First-principles data

1. 2H-MoTe2 in P63/mmc, +1% biaxial strain in the (0001) plane: r2SCAN+rVV10 volume 26.2 Å³ per atom [experiment: unstrained MoTe2 (P63/mmc): volume = 24.96 Å³/atom (diffraction)]
2. elemental nitrogen in C2/c, -1% uniaxial strain parallel to [001]: r2SCAN+D3(BJ) volume 19.8 Å³ per atom